Simulation summary

With PBE+D3(BJ), we obtain for AlInMgO4 (R3m) (under uniaxial strain of -1% in the [1-100] direction) a theoretical smallest direct gap of 2.664 eV.

Calculations on PbCsClI2 (Pmmm) (4 GPa) with GGA-PBEsol yield a theoretical smallest direct gap of 2.229 eV.

Calculations on Zn2CdMgO4 (Amm2) ((001) biaxial strain, ε = +1.2%) with PBEsol+D3 yield a theoretical smallest direct gap of 0.757 eV.

Calculations on CdZn3S4 (P-43m) with HSE06@PBE yield a theoretical smallest direct gap of 2.925 eV. Experiment gives Cd0.25Zn0.75S (alloy, P63mc) a band gap of 3.2 eV (film, optical absorption).

With HSE06, we obtain for Ba4HfO6 (R-3c) (+1.5% uniaxial strain along [0001]) a theoretical smallest direct gap of 4.593 eV.

Calculations on Sn3ZnO4 (P4mm) (1 GPa) with LDA yield a theoretical smallest direct gap of 1.590 eV.

Calculations on ordered Ga0.5Al1.5O3 (R3) (under uniaxial strain of +2% in the [11-20] direction) with HSE06@PBE yield a theoretical smallest direct gap of 6.497 eV. When Ga0.5Al1.5O3 (alloy, R-3c) is measured, the band gap is 7.88 eV (film, XPS energy-loss onset).

Calculations on ordered Mg2Sn0.5Ge0.5 (P4/mmm) with PBE0 yield a theoretical smallest direct gap of 0.993 eV.

With HSE06@PBE, we obtain for ferroelectric LiNbO3 (R3c) (-3% uniaxial strain along [1-100]) a theoretical smallest direct gap of 5.502 eV. Measurements on unstrained LiNbO3 (R3c) find a smallest direct gap of 3.9 eV (single crystal, 298 K, direct transition).

With PBE0, we obtain for Al2In5SbAs6 (Imm2) a theoretical smallest direct gap of 1.155 eV.

Calculations on Mo4SSe7 (Cm) (+1.6% uniaxial strain along [010]) with rSCAN yield a theoretical smallest direct gap of 1.296 eV.

With RPBE, we obtain for wurtzite LiF ((11-20) biaxial strain, ε = -2%) a theoretical smallest direct gap of 8.054 eV. In experiments on unstrained LiF (Fm-3m), the band gap is 14.2 eV.

With HSE06@PBE, we obtain for InYBa2Se5 (Cmc21) ((001) biaxial strain, ε = -0.5%) a theoretical smallest direct gap of 2.029 eV. Measurements on unstrained InYBa2Se5 (Cmc21) find a band gap of 2.31 eV (powder, diffuse reflectance).

With rev-vdW-DF2, we obtain for Ge2SbAlTe5 (P3m1) (ε_biax = +2% in the (0001) plane, all other strains zero) (remark: doubtful: the gap is so narrow that the bands may be crossed or inverted) a theoretical smallest direct gap of 0.451 eV.

With GGA-PBEsol, we obtain for Pb2F2ClBr (P4mm) (under uniaxial strain of +3% in the [100] direction) a theoretical smallest direct gap of 2.862 eV.

Calculations on Li4SiCO6 (C2) with GGA-PBEsol yield a theoretical smallest direct gap of 3.580 eV.

Calculations on Zn2C (Fm-3m) with r²SCAN (remark: doubtful: the gap is so narrow that the bands may be crossed or inverted) yield a theoretical smallest direct gap of 0.105 eV.

Calculations on cubic perovskite RbMgF3 (Pm-3m) with GGA-PBE yield a theoretical smallest direct gap of 7.111 eV.

With LDA, we obtain for ordered Ge1.5Si1.5N4 (R3) (under uniaxial strain of +1% in the [0001] direction) a theoretical smallest direct gap of 2.907 eV.

Calculations on a sheet of CaMg2I6 with GGA-PBEsol yield a theoretical smallest direct gap of 3.631 eV.

Calculations on Bi2Mg2Ca (P-3m1) (under uniaxial strain of -4.5% in the [11-20] direction, other dimensions fixed) with GW (G₀W₀@PBEsol) yield a theoretical smallest direct gap of 1.226 eV.

Calculations on h-BN ((0001) biaxial strain, ε = -3%) with rev-vdW-DF2 yield a theoretical smallest direct gap of 3.757 eV. As measured, BN (hexagonal (layered), P63/mmc) has a smallest direct gap of 6.42 eV (film, 300 K, photocurrent excitation spectroscopy).

Calculations on AlGaInP3 (P3m1) with PBE0 yield a theoretical smallest direct gap of 2.362 eV.

With r²SCAN, we obtain for InScO3 (C2/m) a theoretical smallest direct gap of 3.380 eV.

With PBE0@PBE, we obtain for Na3BrI2 (P-3m1) ((0001) biaxial strain, ε = +3%) a theoretical smallest direct gap of 5.079 eV.

With GGA-PBEsol, we obtain for SnTiBa2O6 (P4/mmm) a theoretical smallest direct gap of 2.559 eV.

Calculations on Ge6SSe2Te3 (C2) (+0.5% biaxial strain in the (001) plane) with HSE06@PBE yield a theoretical smallest direct gap of 0.605 eV.

Calculations on ordered Mg0.5Zn0.5O (R-3m) (under uniaxial strain of -2.4% in the [1-100] direction) with HSE06@PBE yield a theoretical smallest direct gap of 4.827 eV. Experimentally, Mg0.5Zn0.5O (alloy, P63mc) has a band gap of 4.5 eV (film).

Calculations on Ti2N2Se (Cmc21) with GGA-PBE yield a theoretical smallest direct gap of 0.959 eV.

Calculations on ZrSSe (P3m1) (under uniaxial strain of +2.4% in the [11-20] direction) with optB88-vdW yield a theoretical smallest direct gap of 1.059 eV.

Calculations on a sheet of BiSbSeTe2 with PW91 yield a theoretical smallest direct gap of 1.050 eV.

Calculations on ordered Hf0.25Zr0.75Se2 (P-4m2) with GGA-PBEsol yield a theoretical smallest direct gap of 0.329 eV.